Relaxed structures from a DFT study of Ni on Ti's site in PbTiO3 (P4mm)

They can include metastable forms and reference structures, such as a clean host or a free molecule. Learned potentials proposed many of the starting structures, and made any amorphous part.

A periodic cell (NiO36Pb12Ti11, charge +1, net moment 1 μB), relaxed in HSE06 with forces of up to 0.16 eV/Å left:
60
Lattice="7.6846 -3.8423 4.4826 3.8423 7.6846 -4.4826 -3.8423 7.6846 4.4826" pbc="T T T"
Pb 3.88 7.741 -4.257
O 3.842 5.753 -2.787
Ti 5.776 5.776 -2.328
O 1.896 1.88 -0.7
O 1.909 5.777 -0.639
O 5.799 5.765 -0.617
O 1.915 9.594 -0.57
Pb 3.826 3.816 0.001
Pb 7.682 3.862 0.149
Pb -0.016 7.632 0.105
Pb 3.813 7.644 0.122
Pb 3.946 11.472 0.108
Pb 0 3.787 0.176
Pb 7.613 7.752 0.153
Pb 0.052 11.568 0.162
O 3.828 1.926 1.541
O 1.938 3.829 1.54
O 3.835 5.745 1.54
O 5.725 3.825 1.57
O -0.04 9.531 1.648
O 5.758 -0.008 1.722
O 7.641 1.941 1.729
O 9.62 3.859 1.719
O -0.01 5.762 1.723
O 1.951 7.643 1.666
O 3.857 9.608 1.678
O 1.885 11.512 1.699
O 1.962 0.064 1.767
O 0.064 1.974 1.778
O 7.649 5.726 1.794
O 5.734 7.661 1.761
Ni 1.995 1.993 1.987
Ti 9.566 1.928 2.125
Ti 5.694 1.963 2.13
Ti 1.968 5.693 2.105
Ti 5.703 5.681 2.135
Ti 1.925 9.581 2.108
Ti 9.584 5.758 2.198
Ti 5.724 9.554 2.239
O 5.521 2.1 3.845
O 5.439 5.442 3.838
O 2.121 5.54 3.819
O 1.925 9.558 3.824
O 5.763 -1.902 3.913
O 2.428 2.421 3.932
O -1.919 5.757 3.909
O 5.705 9.582 3.954
Pb -0.04 7.702 4.64
Pb 3.788 7.671 4.604
Pb 3.766 3.763 4.844
O 5.629 3.785 6.062
O 3.79 5.646 6.062
O 5.723 -0.001 6.197
O 3.816 1.917 6.245
O 1.936 3.826 6.233
O 0.011 5.725 6.176
O 5.711 7.65 6.154
Ti 5.76 5.761 6.555
Ti 5.779 1.864 6.675
Ti 1.868 5.785 6.679

A periodic cell (NiO36Pb12Ti11), relaxed in HSE06 with forces of up to 0.13 eV/Å left:
60
Lattice="7.6846 -3.8423 4.4826 3.8423 7.6846 -4.4826 -3.8423 7.6846 4.4826" pbc="T T T"
Pb 3.85 7.689 -4.318
O 3.843 5.76 -2.777
Ti 5.773 5.747 -2.327
O 1.912 1.898 -0.604
O 1.92 5.732 -0.599
O 5.784 5.773 -0.611
O 1.932 9.611 -0.611
Pb 3.817 3.823 0.144
Pb 3.865 7.709 0.095
Pb 7.636 7.711 0.092
Pb 3.87 11.478 0.087
Pb -0.004 3.821 0.15
Pb 7.674 3.841 0.169
Pb -0.012 7.677 0.155
Pb -0.002 11.515 0.165
O 1.914 0.047 1.703
O 5.738 -0.006 1.7
O 0.05 1.914 1.705
O 3.779 1.913 1.696
O 7.664 1.909 1.719
O 1.914 3.775 1.689
O 5.744 3.829 1.7
O 9.602 3.84 1.71
O -0.001 5.743 1.682
O 3.834 5.742 1.681
O 7.68 5.751 1.702
O 1.915 7.672 1.694
O 5.75 7.692 1.665
O -0.008 9.59 1.691
O 3.847 9.594 1.667
O 1.912 11.521 1.707
Ni 1.917 1.916 1.948
Ti 1.925 5.765 2.14
Ti 5.746 1.913 2.162
Ti 9.601 1.907 2.165
Ti 5.752 5.758 2.152
Ti 9.593 5.767 2.155
Ti 1.913 9.599 2.156
Ti 5.751 9.597 2.192
O 1.934 1.934 3.722
O 5.762 -1.953 3.874
O 5.726 1.919 3.877
O 1.93 5.736 3.856
O -1.935 5.772 3.864
O 5.759 5.778 3.865
O 1.917 9.594 3.874
O 5.75 9.592 3.906
Pb 3.773 3.777 4.556
Pb -0.028 7.678 4.634
Pb 3.822 7.667 4.648
O 1.906 3.817 6.148
O 5.765 -0.009 6.177
O 3.815 1.909 6.154
O 5.759 3.831 6.168
O -0.01 5.761 6.172
O 3.826 5.757 6.18
O 5.756 7.672 6.179
Ti 5.751 1.913 6.628
Ti 1.909 5.748 6.638
Ti 5.734 5.734 6.633

A periodic cell (NiO36Pb12Ti11, charge -1, net moment 3 μB), relaxed in HSE06 with forces of up to 0.19 eV/Å left:
60
Lattice="7.6846 -3.8423 4.4826 3.8423 7.6846 -4.4826 -3.8423 7.6846 4.4826" pbc="T T T"
Pb 3.888 7.717 -4.296
O 3.834 5.728 -2.801
Ti 5.764 5.759 -2.321
O 1.924 1.915 -0.67
O 1.929 5.781 -0.641
O 5.773 5.766 -0.595
O 1.941 9.607 -0.626
Pb 7.68 3.847 0.142
Pb 0.007 7.672 0.119
Pb 3.87 7.683 0.14
Pb 7.658 7.693 0.119
Pb 0.007 11.538 0.129
Pb 3.867 11.524 0.122
Pb 0.048 3.809 0.184
Pb 3.798 3.808 0.189
O 1.928 7.699 1.646
O 0 9.6 1.65
O 1.921 -0.09 1.676
O 5.77 -0.005 1.698
O -0.036 1.92 1.656
O 3.882 1.92 1.667
O 7.679 1.918 1.666
O 5.77 3.848 1.698
O 9.593 3.836 1.678
O 1.923 3.932 1.676
O -0.007 5.797 1.679
O 3.853 5.796 1.688
O 7.684 5.762 1.674
O 5.774 7.683 1.688
O 3.848 9.602 1.672
O 1.922 11.513 1.654
Ti 9.605 1.918 2.124
Ti 5.768 5.761 2.144
Ti 9.62 5.768 2.135
Ti 1.918 9.607 2.127
Ti 5.766 9.609 2.134
Ni 1.921 1.921 2.159
Ti 5.751 1.92 2.157
Ti 1.922 5.767 2.155
O -1.916 5.752 3.84
O 1.929 9.602 3.843
O 5.764 -1.922 3.864
O 5.751 1.929 3.877
O 1.933 5.766 3.88
O 5.759 5.755 3.866
O 5.758 9.6 3.854
O 1.923 1.913 3.963
Pb 3.814 3.836 4.611
Pb 3.82 7.693 4.612
Pb -0.048 7.717 4.675
O 5.745 3.845 6.129
O 3.835 5.753 6.136
O 5.747 7.681 6.135
O 5.756 0.007 6.166
O 3.839 1.919 6.15
O 1.928 3.842 6.165
O 0.008 5.729 6.18
Ti 5.766 1.922 6.606
Ti 1.919 5.766 6.629
Ti 5.76 5.761 6.578

A periodic cell (NiO36Pb12Ti11, charge -2, net moment 2 μB), relaxed in HSE06 with forces of up to 0.18 eV/Å left:
60
Lattice="7.6846 -3.8423 4.4826 3.8423 7.6846 -4.4826 -3.8423 7.6846 4.4826" pbc="T T T"
Pb 3.873 7.718 -4.286
O 3.83 5.732 -2.805
Ti 5.781 5.741 -2.343
O 1.914 1.913 -0.668
O 1.905 5.745 -0.642
O 5.777 5.768 -0.614
O 1.932 9.613 -0.617
Pb 7.69 3.855 0.135
Pb 0.006 7.675 0.132
Pb 3.95 7.789 0.07
Pb 7.592 7.779 0.076
Pb 3.926 11.448 0.079
Pb 0.008 11.54 0.124
Pb 0.031 3.807 0.202
Pb 3.797 3.817 0.202
O 7.691 1.906 1.642
O -0.011 9.605 1.647
O 1.917 -0.092 1.687
O 5.783 -0.007 1.686
O -0.089 1.916 1.685
O 3.926 1.918 1.697
O 5.788 3.843 1.691
O 9.577 3.829 1.681
O 1.92 3.932 1.689
O 0.001 5.79 1.681
O 3.863 5.775 1.698
O 7.673 5.76 1.661
O 1.912 7.704 1.653
O 5.773 7.674 1.69
O 3.827 9.605 1.686
O 1.912 11.509 1.654
Ti 9.601 1.911 2.128
Ti 1.944 5.787 2.142
Ti 5.772 5.758 2.145
Ti 9.59 5.786 2.134
Ti 1.904 9.606 2.126
Ti 5.766 9.612 2.09
Ni 1.915 1.918 2.164
Ti 5.765 1.918 2.151
O 1.921 9.604 3.845
O 5.758 9.598 3.817
O 5.775 -1.93 3.861
O 5.758 1.923 3.879
O -1.915 5.773 3.857
O 1.936 5.762 3.871
O 5.788 5.773 3.864
O 1.93 1.916 4.154
Pb 3.733 3.735 4.54
Pb 3.835 7.678 4.601
Pb -0.047 7.709 4.681
O 5.768 3.841 6.144
O 3.836 5.762 6.144
O 5.752 7.677 6.12
O 5.752 0.021 6.186
O 3.858 1.93 6.172
O 1.925 3.856 6.168
O 0.016 5.744 6.179
Ti 5.776 1.929 6.622
Ti 5.738 5.741 6.571
Ti 1.927 5.771 6.628

A periodic cell (NiO36Pb12Ti11, charge -3, net moment 1 μB), relaxed in HSE06 with forces of up to 0.21 eV/Å left:
60
Lattice="7.6846 -3.8423 4.4826 3.8423 7.6846 -4.4826 -3.8423 7.6846 4.4826" pbc="T T T"
Pb 3.863 7.7 -4.37
O 3.815 5.722 -2.859
Ti 5.759 5.723 -2.369
O 1.938 1.941 -0.716
O 1.908 5.788 -0.7
O 1.927 9.556 -0.65
O 5.736 5.773 -0.639
Pb 7.663 3.838 0.087
Pb -0.004 7.648 0.134
Pb 3.873 7.675 0.092
Pb 7.67 7.731 0.113
Pb -0.007 11.536 0.077
Pb 3.928 11.49 0.097
Pb 0.104 3.76 0.237
Pb 3.728 3.742 0.286
O 1.861 -0.135 1.581
O -0.133 1.862 1.583
O 7.696 1.897 1.598
O 9.55 3.818 1.616
O 7.673 5.781 1.618
O -0.002 9.619 1.617
O 1.914 11.51 1.624
O 5.811 -0.002 1.695
O 4.03 1.924 1.669
O 5.838 3.857 1.724
O 1.904 4.035 1.662
O -0.005 5.806 1.706
O 1.883 7.698 1.687
O 5.774 7.66 1.662
O 3.81 9.589 1.658
O 3.864 5.775 1.797
Ti 5.763 9.606 2.046
Ti 9.605 1.913 2.07
Ti 9.578 5.755 2.1
Ti 1.908 9.607 2.106
Ti 5.795 1.914 2.172
Ti 1.922 5.794 2.207
Ti 5.765 5.753 2.156
Ni 1.453 1.438 2.729
O 1.954 9.628 3.82
O 5.725 9.561 3.8
O 5.743 -1.892 3.859
O 5.767 1.924 3.916
O -1.908 5.75 3.855
O 5.838 5.794 3.877
O 1.902 5.719 3.95
O 2.029 2.084 4.374
Pb 3.718 3.712 4.498
Pb 3.827 7.683 4.58
Pb -0.096 7.788 4.722
O 5.746 7.678 6.079
O 5.757 0.003 6.181
O 3.878 1.926 6.218
O 5.783 3.843 6.156
O 1.906 3.879 6.242
O -0.004 5.765 6.192
O 3.838 5.765 6.156
Ti 5.741 5.743 6.525
Ti 5.786 1.925 6.619
Ti 1.922 5.784 6.62

A periodic cell (NiO36Pb12Ti11, charge -4), relaxed in HSE06 with forces of up to 0.22 eV/Å left:
60
Lattice="7.6846 -3.8423 4.4826 3.8423 7.6846 -4.4826 -3.8423 7.6846 4.4826" pbc="T T T"
Pb 3.863 7.77 -4.314
O 3.822 5.726 -2.803
Ti 5.779 5.692 -2.359
O 1.916 1.938 -0.73
O 1.858 5.765 -0.682
O 5.781 5.658 -0.614
O 1.966 9.561 -0.585
Pb 3.942 7.7 -0.02
Pb 7.574 7.723 -0.039
Pb 7.662 3.87 0.112
Pb 0.01 7.654 0.149
Pb -0.008 11.57 0.085
Pb 0.073 3.745 0.282
Pb 3.708 3.754 0.287
O 1.892 -0.158 1.546
O -0.196 1.882 1.602
O 4.02 1.918 1.629
O 7.687 1.901 1.596
O 5.779 7.662 1.617
O -0.013 9.642 1.612
O 1.906 11.522 1.614
O 5.803 0.003 1.669
O 9.554 3.808 1.66
O 5.807 3.853 1.729
O 1.883 4.049 1.662
O 7.665 5.723 1.69
O -0.023 5.824 1.708
O 1.83 7.708 1.743
O 3.809 9.589 1.663
O 3.858 5.763 1.823
Ti 5.76 9.624 2.029
Ti 9.594 1.924 2.094
Ti 1.916 9.61 2.089
Ti 5.789 1.917 2.156
Ti 1.927 5.811 2.2
Ti 5.767 5.762 2.159
Ti 9.566 5.787 2.151
Ni 1.887 1.091 2.918
O 5.757 -1.916 3.837
O -1.967 5.809 3.843
O 5.747 9.55 3.781
O 1.95 9.656 3.809
O 5.745 1.924 3.896
O 1.891 5.724 3.948
O 5.817 5.824 3.881
O 1.907 2.226 4.349
Pb 0.115 3.741 4.463
Pb 3.723 3.735 4.487
Pb 3.835 7.695 4.572
Pb -0.076 7.764 4.681
O 3.858 1.939 6.145
O 5.774 3.862 6.126
O 3.837 5.778 6.12
O 5.74 7.692 6.065
O 1.91 3.885 6.246
O -0.002 5.782 6.214
O 5.784 0.017 6.31
Ti 5.736 5.752 6.508
Ti 5.754 1.919 6.612
Ti 1.914 5.777 6.604

A periodic cell (NiO36Pb12Ti11, charge -4, net moment 2 μB), relaxed in HSE06 with forces of up to 0.13 eV/Å left:
60
Lattice="7.6846 -3.8423 4.4826 3.8423 7.6846 -4.4826 -3.8423 7.6846 4.4826" pbc="T T T"
Pb 3.885 7.732 -4.303
O 3.838 5.732 -2.836
Ti 5.781 5.75 -2.338
O 1.939 1.923 -0.781
O 1.91 5.732 -0.717
O 5.762 5.772 -0.6
O 1.969 9.596 -0.607
O 5.774 9.563 -0.01
Pb 7.717 3.835 0.112
Pb 0.035 7.653 0.102
Pb 4.009 7.847 0.097
Pb 7.56 7.806 0.137
Pb 3.933 11.453 0.139
Pb -0.013 11.598 0.067
Pb 0.071 3.764 0.207
Pb 3.761 3.795 0.226
O 7.675 1.903 1.623
O 0.012 5.785 1.638
O -0.005 9.617 1.564
O 1.896 11.532 1.641
O 1.897 -0.118 1.68
O 5.78 0.011 1.659
O -0.116 1.891 1.657
O 3.94 1.927 1.715
O 5.797 3.829 1.68
O 9.576 3.83 1.653
O 1.901 3.958 1.679
O 3.852 5.74 1.73
O 7.687 5.728 1.683
O 1.885 7.687 1.653
O 3.738 9.605 1.725
O 5.775 7.575 1.754
Ti 9.606 1.912 2.046
Ni 1.901 1.918 2.058
Ti 9.599 5.789 2.136
Ti 1.884 9.613 2.11
Ti 5.765 9.614 2.12
Ti 5.752 1.914 2.153
Ti 5.768 5.735 2.171
Ti 1.94 5.786 2.152
O 1.872 9.615 3.837
O 5.775 -1.905 3.861
O 5.763 1.907 3.891
O 5.783 5.738 3.903
O -1.862 5.771 3.86
O 1.896 5.761 3.886
O 5.749 9.602 3.97
Pb 3.683 3.69 4.58
Pb 3.85 7.729 4.555
Pb -0.095 7.753 4.702
O 5.801 3.835 6.102
O 3.839 5.791 6.103
O 5.76 7.682 6.052
O 5.78 0.006 6.192
O 3.948 1.933 6.219
O 1.931 3.943 6.196
O 0.007 5.763 6.185
Ti 5.745 5.736 6.47
Ti 5.798 1.927 6.615
Ti 1.934 5.791 6.619

A periodic cell (NiO36Pb12Ti11, charge -3, net moment 3 μB), relaxed in HSE06 with forces of up to 0.23 eV/Å left:
60
Lattice="7.6846 -3.8423 4.4826 3.8423 7.6846 -4.4826 -3.8423 7.6846 4.4826" pbc="T T T"
Pb 3.858 7.703 -4.304
O 3.83 5.748 -2.813
Ti 5.784 5.75 -2.346
O 1.935 1.923 -0.658
O 1.909 5.758 -0.662
O 5.771 5.767 -0.618
O 1.928 9.601 -0.613
Pb 7.727 3.819 0.104
Pb 0.01 7.677 0.126
Pb 3.957 7.79 0.097
Pb 7.596 7.775 0.112
Pb 3.927 11.449 0.113
Pb -0.027 11.579 0.098
Pb 0.037 3.791 0.204
Pb 3.79 3.813 0.204
O 7.682 1.906 1.646
O -0.012 9.619 1.637
O 1.906 -0.073 1.68
O 5.781 0.005 1.664
O -0.078 1.9 1.682
O 3.907 1.92 1.695
O 5.787 3.833 1.663
O 9.582 3.828 1.669
O 1.903 3.909 1.681
O 3.844 5.746 1.697
O 7.692 5.731 1.668
O -0.004 5.772 1.66
O 5.772 7.593 1.664
O 1.884 7.681 1.661
O 3.752 9.603 1.668
O 1.893 11.537 1.659
Ti 5.755 1.918 2.137
Ti 9.606 1.919 2.1
Ti 1.936 5.778 2.14
Ti 5.773 5.752 2.135
Ti 9.592 5.784 2.137
Ti 1.907 9.612 2.118
Ti 5.764 9.608 2.107
Ni 1.909 1.914 2.166
O 1.925 9.608 3.845
O 5.765 -1.927 3.865
O 5.763 1.928 3.865
O -1.913 5.763 3.871
O 1.922 5.758 3.866
O 5.787 5.768 3.864
O 5.742 9.584 3.922
O 1.927 1.918 4.183
Pb 3.727 3.734 4.58
Pb 3.875 7.715 4.581
Pb -0.056 7.715 4.687
O 5.765 7.683 6.127
O 5.768 0 6.184
O 3.934 1.934 6.157
O 1.932 3.934 6.152
O 5.798 3.855 6.164
O 0.007 5.77 6.176
O 3.861 5.792 6.161
Ti 5.773 1.927 6.626
Ti 5.75 5.743 6.58
Ti 1.933 5.774 6.622

A periodic cell (NiO36Pb12Ti11, net moment 2 μB), relaxed in HSE06 with forces of up to 0.17 eV/Å left:
60
Lattice="7.6846 -3.8423 4.4826 3.8423 7.6846 -4.4826 -3.8423 7.6846 4.4826" pbc="T T T"
Pb 3.861 7.709 -4.329
O 3.849 5.763 -2.804
Ti 5.764 5.79 -2.319
O 1.925 1.91 -0.678
O 1.951 5.776 -0.625
O 5.772 5.787 -0.604
O 1.949 9.602 -0.608
Pb 3.827 3.821 0.141
Pb 0.014 7.667 0.12
Pb 7.665 7.695 0.125
Pb 0.01 11.548 0.14
Pb 3.855 11.518 0.121
Pb 0.017 3.818 0.154
Pb 7.684 3.848 0.155
Pb 3.86 7.684 0.175
O 1.921 0.031 1.672
O 5.761 0.002 1.695
O 0.034 1.924 1.67
O 3.81 1.917 1.671
O 7.669 1.926 1.703
O 1.927 3.811 1.666
O 5.754 3.842 1.689
O 9.606 3.848 1.685
O 0.009 5.766 1.677
O 3.844 5.776 1.66
O 7.694 5.759 1.712
O 1.944 7.676 1.667
O 5.759 7.684 1.706
O 0.006 9.593 1.652
O 3.843 9.603 1.697
O 1.916 11.538 1.693
Ni 1.925 1.922 1.933
Ti 9.612 1.927 2.138
Ti 1.926 5.737 2.143
Ti 1.918 9.612 2.142
Ti 5.739 1.924 2.164
Ti 5.766 5.753 2.158
Ti 9.63 5.764 2.158
Ti 5.761 9.607 2.177
O 5.777 -1.916 3.865
O 1.926 1.921 3.878
O 5.74 1.928 3.877
O 1.94 5.742 3.857
O 5.735 5.738 3.878
O -1.908 5.775 3.851
O 1.913 9.601 3.861
O 5.75 9.605 3.894
Pb 3.815 3.823 4.641
Pb -0.023 7.705 4.637
Pb 3.827 7.698 4.615
O 5.74 3.833 6.113
O 3.829 5.738 6.122
O 5.755 7.688 6.147
O 5.77 -0.003 6.176
O 3.833 1.913 6.182
O 1.914 3.837 6.177
O -0.005 5.765 6.178
Ti 5.769 1.915 6.616
Ti 1.91 5.769 6.629
Ti 5.764 5.761 6.572

A periodic cell (NiO36Pb12Ti11, net moment 4 μB), relaxed in HSE06 with forces of up to 0.11 eV/Å left:
60
Lattice="7.6846 -3.8423 4.4826 3.8423 7.6846 -4.4826 -3.8423 7.6846 4.4826" pbc="T T T"
Pb 3.878 7.712 -4.318
O 3.847 5.741 -2.799
Ti 5.763 5.785 -2.337
O 1.933 1.922 -0.664
O 1.934 5.776 -0.638
O 5.796 5.781 -0.618
O 1.961 9.626 -0.628
Pb 0.039 3.816 0.14
Pb 7.672 3.845 0.146
Pb 0.009 7.667 0.124
Pb 0.012 11.541 0.124
Pb 3.817 3.814 0.17
Pb 3.821 7.648 0.152
Pb 7.67 7.688 0.199
Pb 3.86 11.518 0.197
O -0.018 1.928 1.634
O 1.923 3.874 1.647
O 1.952 11.523 1.638
O 1.927 -0.033 1.652
O 5.759 -0.006 1.687
O 3.86 1.921 1.651
O 7.671 1.918 1.686
O 9.592 3.847 1.688
O 5.773 3.851 1.706
O -0.003 5.771 1.669
O 3.845 5.779 1.693
O 7.682 5.793 1.666
O 1.928 7.679 1.665
O 5.762 7.695 1.707
O 0.009 9.604 1.656
O 3.855 9.599 1.691
Ni 1.922 1.922 2.092
Ti 9.602 1.923 2.125
Ti 9.637 5.764 2.135
Ti 1.921 9.598 2.127
Ti 5.74 1.918 2.164
Ti 1.911 5.737 2.159
Ti 5.757 5.76 2.158
Ti 5.765 9.608 2.198
O 1.903 1.931 3.838
O -1.882 5.722 3.842
O 1.926 9.608 3.842
O 5.729 -1.89 3.862
O 5.735 1.917 3.882
O 1.911 5.734 3.876
O 5.754 5.751 3.879
O 5.755 9.601 3.913
Pb 3.86 3.862 4.631
Pb -0.031 7.72 4.634
Pb 3.816 7.699 4.626
O 5.729 0.005 6.122
O 5.755 3.839 6.141
O 0.005 5.718 6.131
O 5.757 7.684 6.145
O 3.829 1.919 6.183
O 1.917 3.831 6.189
O 3.834 5.749 6.151
Ti 5.777 1.916 6.608
Ti 1.915 5.776 6.627
Ti 5.772 5.773 6.587

A periodic cell (NiO36Pb12Ti11, charge +2, net moment 2 μB), relaxed in HSE06 with forces of up to 0.12 eV/Å left:
60
Lattice="7.6846 -3.8423 4.4826 3.8423 7.6846 -4.4826 -3.8423 7.6846 4.4826" pbc="T T T"
Pb 3.853 7.717 -4.288
O 3.843 5.749 -2.776
Ti 5.767 5.795 -2.341
O 1.913 1.905 -0.634
O 1.918 5.8 -0.619
O 5.818 5.782 -0.63
O 1.928 9.584 -0.574
Pb 3.828 3.822 -0.037
Pb 7.674 3.845 0.138
Pb 0.007 7.632 0.145
Pb 3.818 7.651 0.116
Pb -0.004 3.793 0.155
Pb 7.634 7.651 0.221
Pb 3.873 11.494 0.165
Pb 0.047 11.568 0.172
O 3.815 1.923 1.502
O 1.937 3.817 1.504
O 3.85 5.742 1.527
O 5.716 3.836 1.557
O 1.962 0.046 1.701
O 5.733 0.005 1.75
O 0.047 1.964 1.708
O 9.616 3.856 1.721
O -0.001 5.742 1.749
O 1.964 7.634 1.702
O -0.023 9.554 1.681
O 3.873 9.621 1.693
O 1.918 11.514 1.663
O 7.618 1.945 1.772
O 7.645 5.734 1.781
O 5.75 7.655 1.802
Ni 1.967 1.966 1.888
Ti 9.558 1.936 2.148
Ti 5.653 1.994 2.137
Ti 1.996 5.658 2.11
Ti 5.679 5.662 2.148
Ti 1.929 9.569 2.123
Ti 9.597 5.743 2.195
Ti 5.731 9.549 2.234
O 2.324 2.333 3.82
O 5.388 2.253 3.844
O 2.245 5.438 3.816
O 1.934 9.571 3.836
O 5.71 -1.91 3.904
O 5.369 5.366 3.856
O -1.929 5.712 3.905
O 5.718 9.599 3.949
Pb -0.024 7.701 4.613
Pb 3.789 7.697 4.645
Pb 3.841 3.834 4.872
O 1.988 3.826 6.147
O 0.021 5.701 6.136
O 3.816 5.692 6.143
O 5.702 -0.002 6.177
O 3.816 1.958 6.168
O 5.678 3.811 6.15
O 5.721 7.666 6.183
Ti 5.781 5.788 6.621
Ti 5.795 1.868 6.675
Ti 1.876 5.806 6.672

A periodic cell (NiO36Pb12Ti11, charge -1, net moment 1 μB), relaxed in HSE06 with forces of up to 0.31 eV/Å left:
60
Lattice="7.6846 -3.8423 4.4826 3.8423 7.6846 -4.4826 -3.8423 7.6846 4.4826" pbc="T T T"
Pb 3.861 7.7 -4.313
O 3.842 5.756 -2.796
Ti 5.779 5.749 -2.332
O 1.912 1.899 -0.668
O 1.915 5.713 -0.624
O 5.777 5.771 -0.612
O 1.937 9.608 -0.619
Pb 0.005 7.668 0.146
Pb 3.937 7.783 0.069
Pb 7.564 7.78 0.069
Pb 3.938 11.41 0.065
Pb 0.01 11.528 0.144
Pb 0.008 3.806 0.17
Pb 3.8 3.822 0.163
Pb 7.68 3.849 0.16
O 1.911 0.021 1.718
O 5.745 -0.003 1.687
O 0.02 1.911 1.714
O 3.799 1.909 1.721
O 7.667 1.909 1.691
O 1.913 3.8 1.708
O 5.75 3.826 1.691
O 9.597 3.835 1.693
O 0.005 5.747 1.671
O 3.839 5.741 1.687
O 7.676 5.743 1.7
O 1.907 7.677 1.689
O 5.75 7.67 1.698
O -0.009 9.595 1.653
O 3.823 9.594 1.702
O 1.906 11.518 1.703
Ni 1.911 1.912 2.037
Ti 9.6 1.905 2.141
Ti 1.935 5.761 2.137
Ti 9.597 5.776 2.143
Ti 5.753 9.601 2.141
Ti 5.732 1.911 2.152
Ti 5.756 5.75 2.162
Ti 1.898 9.6 2.151
O 5.779 -1.939 3.88
O 5.729 1.913 3.868
O 1.925 5.737 3.855
O -1.919 5.788 3.869
O 5.766 5.766 3.877
O 1.889 9.594 3.874
O 5.748 9.594 3.861
O 1.922 1.922 4.025
Pb 3.696 3.703 4.524
Pb -0.047 7.683 4.649
Pb 3.822 7.671 4.622
O 5.768 3.822 6.145
O 5.756 7.678 6.135
O 5.766 -0.001 6.185
O 3.839 1.91 6.187
O 1.905 3.841 6.182
O -0.003 5.763 6.183
O 3.818 5.765 6.157
Ti 5.766 1.916 6.631
Ti 5.727 5.727 6.576
Ti 1.913 5.76 6.643

A periodic cell (NiO36Pb12Ti11, charge +1, net moment 3 μB), relaxed in HSE06 with forces of up to 0.11 eV/Å left:
60
Lattice="7.6846 -3.8423 4.4826 3.8423 7.6846 -4.4826 -3.8423 7.6846 4.4826" pbc="T T T"
Pb 3.856 7.699 -4.325
O 3.844 5.754 -2.807
Ti 5.758 5.789 -2.337
O 1.922 1.908 -0.654
O 1.946 5.762 -0.624
O 5.781 5.786 -0.618
O 1.951 9.606 -0.614
Pb 0.006 3.809 0.144
Pb 3.822 3.813 0.145
Pb 0.005 7.666 0.137
Pb 7.666 3.839 0.169
Pb 3.849 7.673 0.176
Pb 7.635 7.675 0.19
Pb 0.011 11.53 0.15
Pb 3.86 11.509 0.175
O 1.92 3.801 1.646
O 1.917 0.023 1.663
O 5.739 -0.007 1.695
O 0.029 1.92 1.661
O 3.797 1.911 1.655
O 7.655 1.914 1.707
O 5.739 3.834 1.699
O 9.602 3.842 1.693
O -0.002 5.747 1.664
O 3.839 5.755 1.658
O 7.679 5.762 1.695
O 1.928 7.662 1.679
O 5.745 7.673 1.726
O -0.003 9.586 1.659
O 3.842 9.593 1.694
O 1.924 11.527 1.68
Ni 1.918 1.917 1.924
Ti 9.597 1.915 2.14
Ti 1.916 5.719 2.137
Ti 1.91 9.596 2.14
Ti 5.724 1.914 2.167
Ti 5.749 5.74 2.176
Ti 9.629 5.755 2.154
Ti 5.747 9.595 2.2
O 5.745 -1.906 3.88
O 1.936 1.938 3.878
O 5.716 1.916 3.883
O -1.895 5.74 3.855
O 1.927 5.706 3.856
O 5.722 5.723 3.894
O 1.91 9.599 3.86
O 5.74 9.592 3.919
Pb -0.029 7.697 4.623
Pb 3.813 7.687 4.634
Pb 3.792 3.818 4.664
O 5.735 3.822 6.138
O -0.006 5.746 6.143
O 3.817 5.736 6.136
O 5.747 -0.009 6.152
O 3.815 1.903 6.19
O 1.901 3.83 6.206
O 5.746 7.676 6.157
Ti 5.766 1.906 6.621
Ti 1.902 5.77 6.643
Ti 5.757 5.756 6.592

A periodic cell (NiO36Pb12Ti11, charge +3, net moment 3 μB), relaxed in HSE06:
60
Lattice="7.6846 -3.8423 4.4826 3.8423 7.6846 -4.4826 -3.8423 7.6846 4.4826" pbc="T T T"
Pb 3.866 7.691 -4.323
O 3.89 5.661 -3.013
Ti 5.648 5.715 -2.287
O 2.319 2.279 -0.768
O 2.317 5.417 -0.748
O 2.264 9.856 -0.724
O 5.329 5.357 -0.59
Pb 0.106 11.505 -0.105
Pb 0.141 3.794 -0.035
Pb -0.033 7.661 0.091
Pb 7.674 3.832 0.198
Pb 3.79 7.694 0.2
Pb 7.699 7.675 0.209
Pb 3.813 3.823 0.391
Pb 3.851 11.531 0.354
O 0.039 1.939 1.473
O 1.947 3.892 1.532
O 0.048 5.728 1.497
O 0.051 9.637 1.456
O 1.967 11.496 1.496
O 3.762 2.002 1.733
O 5.679 3.827 1.703
O 9.699 3.807 1.729
O 7.672 5.752 1.73
O 5.697 7.681 1.734
O 5.652 -0.005 1.75
O 7.663 1.89 1.76
O 3.796 5.699 1.754
O 1.904 7.689 1.826
O 3.793 9.666 1.78
O 1.884 -0.092 1.903
Ti 9.702 1.84 2.041
Ti 9.728 5.792 2.053
Ti 5.748 1.898 2.222
Ni 1.827 1.996 2.232
Ti 1.83 5.742 2.204
Ti 5.75 5.766 2.202
Ti 1.821 9.632 2.17
Ti 5.747 9.595 2.23
O -1.521 5.399 3.752
O 5.732 -1.976 3.919
O 5.725 1.963 3.932
O 1.397 2.379 3.931
O 1.58 5.479 3.906
O 5.739 5.705 3.916
O 5.731 9.63 3.939
O 1.506 9.946 3.863
Pb 3.834 3.831 4.696
Pb 3.821 7.678 4.677
Pb -0.123 7.721 4.75
O 5.751 7.671 5.946
O 5.759 -0.012 5.993
O 3.845 1.893 6.244
O 1.875 3.83 6.209
O 5.851 3.839 6.211
O -0.052 5.627 6.224
O 3.836 5.776 6.228
Ti 5.865 1.846 6.54
Ti 5.864 5.819 6.511
Ti 1.913 5.759 6.693
